At the PBEsol level, LiNbO3-type ZnGeO$_3$ shows an a of 5.035 angstrom, a unit-cell edge length c of 13.09 angstrom, a ρ of 6.448 g/cc, a mean nearest-neighbour (NN) spacing of 1.900 angstrom, a minimum first-shell coordination distance d$_{min}$ of O of 1.880 angstrom and a longest O bond length in the first coordination shell of 1.977 angstrom.
Experimentally, HfO2 (P21/c) has a = 5.117, b = 5.175, c = 5.291 Å (on the paper's own axes). Experimentally, unstrained HfO2 (monoclinic, baddeleyite type, P21/c) has a density of 10.108 g/cm³ (298 K, X-ray density). According to PBE, monoclinic HfO$_2$ (-2% strain applied along the [010] axis) has an a of 5.202 angstrom, a b-axis lattice constant of 5.104 angstrom, a unit-cell edge length c of 5.393 angstrom, a ρ of 9.912 g/cc, a mean nearest-neighbour (NN) spacing of 2.077 angstrom and a minimum first-shell coordination distance d$_{min}$ of O of 2.042 angstrom.
At the PBE level, Sc$_2$Fe$_4$Al$_3$B$_3$ (space group No. 63) shows an a of 9.103 angstrom, a b-axis lattice constant of 5.218 angstrom and a unit-cell edge length c of 12.50 angstrom.
As measured, YOF (R-3m) has a = 3.82, c = 18.97 Å and a density of 5.23 g/cm³ (rhombohedral, powder, X-ray density, X-ray diffraction). According to PBEsol, rhombohedral YOF (space group R-3m) has an a of 3.761 angstrom, a unit-cell edge length c of 18.74 angstrom, a ρ of 5.378 g/cc, a mean nearest-neighbour (NN) spacing of 2.296 angstrom, a minimum first-shell coordination distance d$_{min}$ of F of 2.407 angstrom and a longest F bond length in the first coordination shell of 2.693 angstrom.
According to PBE, ordered Hf$_{0.75}$Zr$_{0.25}$O$_2$ (space group No. 115) has an a of 3.607 angstrom, a unit-cell edge length c of 10.47 angstrom, a ρ of 9.197 g/cc and a mean nearest-neighbour (NN) spacing of 2.079 angstrom.
At the PBEsol level, HfZrCN (space group P2/m) (started as P2/m (form 1)) shows an a of 5.616 angstrom, a b-axis lattice constant of 3.240 angstrom, a unit-cell edge length c of 5.617 angstrom, a ρ of 10.20 g/cc, a mean nearest-neighbour (NN) spacing of 2.288 angstrom and a lattice parameter β (conventional cell) of 109.5 degrees.
At the PBE+U level, KYMnO$_4$ (space group No. 57) shows an a of 12.74 angstrom, a b-axis lattice constant of 5.445 angstrom and a unit-cell edge length c of 5.365 angstrom.
According to LDA, WTiO4 (space group Cmmm) has an a of 6.572 angstrom, a b-axis lattice constant of 6.790 angstrom, a unit-cell edge length c of 2.815 angstrom, a ρ of 7.816 g/cc, a mean nearest-neighbour (NN) spacing of 1.953 angstrom and a minimum first-shell coordination distance d$_{min}$ of W of 1.940 angstrom.
According to PBE, HfNiSb (space group Pnma) has an a of 6.662 angstrom, a b-axis lattice constant of 4.144 angstrom and a unit-cell edge length c of 7.676 angstrom.
At the PBE level, Cs$_2$NaAuCl$_6$ (space group No. 139) (-1.2% biaxial strain parallel to (110)) shows an a of 7.374 angstrom, a unit-cell edge length c of 11.77 angstrom, a ρ of 3.624 g/cc, a mean nearest-neighbour (NN) spacing of 2.690 angstrom, a minimum first-shell coordination distance d$_{min}$ of Cl of 2.334 angstrom and a longest Cl bond length in the first coordination shell of 2.603 angstrom.
Experiment gives SrSi2 (P4132) a = 6.534 Å (polycrystal, powder X-ray diffraction) and a density of 3.35 g/cm³ (cubic). At the r2SCAN level, SrSi$_2$ (space group No. 213) shows an a of 6.544 angstrom, a ρ of 3.408 g/cc and a mean nearest-neighbour (NN) spacing of 2.684 angstrom.
At the r2SCAN level, La$_2$TaNbO$_8$ (space group No. 5) (-2.25% biaxial strain parallel to (100)) shows an a of 7.235 angstrom, a b-axis lattice constant of 11.23 angstrom, a unit-cell edge length c of 5.063 angstrom, a ρ of 6.974 g/cc, a mean nearest-neighbour (NN) spacing of 1.983 angstrom and a minimum first-shell coordination distance d$_{min}$ of Ta of 1.871 angstrom.
According to PBEsol, CdHgSSe (space group R3m) has an a of 4.235 angstrom, a unit-cell edge length c of 20.71 angstrom, a ρ of 6.566 g/cc, a mean nearest-neighbour (NN) spacing of 2.560 angstrom, a minimum first-shell coordination distance d$_{min}$ of S of 2.526 angstrom and a longest S bond length in the first coordination shell of 2.569 angstrom.
At the r2SCAN level, BaSrTiSnO6 (space group Pmmm) (at 2.5 GPa) shows an a of 4.018 angstrom, a b-axis lattice constant of 5.657 angstrom, a unit-cell edge length c of 5.677 angstrom, a ρ of 6.273 g/cc and a mean nearest-neighbour (NN) spacing of 2.145 angstrom.
In experiments on unstrained MnO2 (pyrolusite, P42/mnm), a = 4.38, c = 2.85 Å (powder, XRD) and the density is 5.03 g/cm³ (298 K). According to PBEsol, beta-MnO$_2$ (space group No. 136) (-2.4% biaxial strain parallel to (001)) has an a of 4.266 angstrom, a unit-cell edge length c of 2.881 angstrom, a ρ of 5.508 g/cc, a mean nearest-neighbour (NN) spacing of 1.838 angstrom, a minimum first-shell coordination distance d$_{min}$ of O of 1.838 angstrom and a longest O bond length in the first coordination shell of 1.861 angstrom.
According to r2SCAN, WMoN (space group No. 119) has an a of 4.278 angstrom, a unit-cell edge length c of 7.904 angstrom, a ρ of 13.49 g/cc and a mean nearest-neighbour (NN) spacing of 2.104 angstrom.
Experiment gives unstrained GaAs (P63mc) a = 3.989, c = 6.564 Å (powder). Experiment gives unstrained GaAs (zincblende, F-43m) a density of 5.32 g/cm³ (300 K). At the PBE level, WZ GaAs (+1.2% biaxial strain parallel to (0001)) shows an a of 4.098 angstrom, a unit-cell edge length c of 6.646 angstrom, a ρ of 4.969 g/cc, a mean nearest-neighbour (NN) spacing of 2.500 angstrom, a minimum first-shell coordination distance d$_{min}$ of Ga of 2.500 angstrom and a longest Ga bond length in the first coordination shell of 2.505 angstrom.
In experiments on NaBi (P4/mmm), a = 3.46, c = 4.8 Å (L1_0) and the density is 6.65 g/cm³ (X-ray). According to PBE, CuAu-type NaBi has an a of 3.443 angstrom, a unit-cell edge length c of 4.910 angstrom, a ρ of 6.619 g/cc and a mean nearest-neighbour (NN) spacing of 3.443 angstrom.
At the PBE level, Nd2Ni12As7 (space group P-6) shows an a of 9.388 angstrom and a unit-cell edge length c of 3.895 angstrom.
According to PBE+U, Gd$_2$Mo$_4$Si$_5$ (space group No. 72) has an a of 8.052 angstrom, a b-axis lattice constant of 17.10 angstrom and a unit-cell edge length c of 5.292 angstrom.
Experiment gives unstrained Ti2AlC0.5N0.5 (alloy, 211 MAX phase, P63/mmc) a density of 4.2 g/cm³. According to PBE, Ti$_4$Al$_2$CN (space group No. 164) (+2.25% biaxial strain parallel to (0001)) has an a of 3.104 angstrom, a unit-cell edge length c of 13.49 angstrom, a ρ of 4.004 g/cc, a mean nearest-neighbour (NN) spacing of 2.303 angstrom, a minimum first-shell coordination distance d$_{min}$ of C of 2.124 angstrom and a longest C bond length in the first coordination shell of 2.124 angstrom.
According to PBE, ordered FeGe$_{0.5}$Si$_{0.5}$ (space group No. 4) (3 GPa) has an a of 4.542 angstrom, a b-axis lattice constant of 4.541 angstrom, a unit-cell edge length c of 4.550 angstrom, a ρ of 7.517 g/cc, a mean nearest-neighbour (NN) spacing of 2.318 angstrom and a minimum first-shell coordination distance d$_{min}$ of Fe of 2.292 angstrom.
According to PBEsol, ordered ZnSe$_{0.875}$Te$_{0.125}$ (space group No. 160) (+1.5% strain applied along the [0001] axis) has an a of 4.012 angstrom, a unit-cell edge length c of 80.06 angstrom, a ρ of 5.372 g/cc, a mean nearest-neighbour (NN) spacing of 2.463 angstrom, a minimum first-shell coordination distance d$_{min}$ of Se of 2.441 angstrom and a longest Se bond length in the first coordination shell of 2.461 angstrom.
In the lab, HfGeO4 (scheelite, I41/a) at ambient pressure shows a = 4.849 Å (X-ray diffraction). At the r2SCAN level, scheelite-type HfGeO$_4$ (5 GPa) shows an a of 4.821 angstrom, a unit-cell edge length c of 10.38 angstrom, a ρ of 8.674 g/cc, a mean nearest-neighbour (NN) spacing of 1.824 angstrom, a minimum first-shell coordination distance d$_{min}$ of Hf of 2.111 angstrom and a longest Hf bond length in the first coordination shell of 2.226 angstrom.